Calculated properties

paramontroseite VO2, -1.6% biaxial strain in the (010) plane
functional: PBEsol
average volume per atom: 10.1 Å^3/atom
experiment: unstrained VO2 (Pnma): volume 11.21 Å³/atom (diffraction)

Cs2Cu2Cd2Se3S [Cm], +0.75% uniaxial strain along [100]
functional: SevenNet-l3i5 (machine-learned potential)
average volume per atom: 30.8 Å^3/atom

WV2C [Cmcm]
functional: PBEsol
average volume per atom: 11.1 Å^3/atom

perovskite KZnF3 [Pm-3m], +1.2% biaxial strain in the (110) plane
functional: PBEsol
average volume per atom: 13.5 Å^3/atom
experiment: unstrained KZnF3 (Pm-3m): volume 13.29 Å³/atom (diffraction)

LiLa2FeO6 [R-3], -1.5% uniaxial strain along [0001]
functional: LDA+U
remark: not the ground state
average volume per atom: 10.6 Å^3/atom

Zn9Se8 [Fm-3m]
functional: PBEsol
average volume per atom: 22.4 Å^3/atom

AuCuO [P21/m], -1% biaxial strain in the (100) plane
functional: HSE06
average volume per atom: 15.3 Å^3/atom

fcc Ir, -1.5% biaxial strain in the (110) plane
functional: rMS-RPBEl
average volume per atom: 13.7 Å^3/atom
experiment: unstrained Ir (Fm-3m): volume 14.15 Å³/atom (diffraction)

Zr4RuNi [P4/mmm]
functional: PBEsol
average volume per atom: 18.2 Å^3/atom

WTa2S4Se2 [P-6m2], -3% biaxial strain in the (0001) plane
functional: rev-vdW-DF2
average volume per atom: 19.2 Å^3/atom

ordered Ba0.75Ca0.25O [Cmmm]
functional: LDA
average volume per atom: 18.3 Å^3/atom

LaGa2 [P6/mmm]
functional: HSE06
average volume per atom: 24.0 Å^3/atom
experiment: volume 23.79 Å³/atom (diffraction)

L12 Au3Cu, +1% biaxial strain in the (110) plane
functional: PET-OMat-S (machine-learned potential)
average volume per atom: 16.6 Å^3/atom
experiment: unstrained Au3Cu (Pm-3m): volume 15.76 Å³/atom (diffraction)

SrPd3Au2 [P6/mmm]
functional: SCAN
average volume per atom: 19.5 Å^3/atom

zincblende Si0.5Ge0.5, -1.2% uniaxial strain along [001]
functional: Tersoff (force field)
average volume per atom: 21.2 Å^3/atom

MoMnAs [P-43m]
functional: PET-OMat-S (machine-learned potential)
average volume per atom: 15.7 Å^3/atom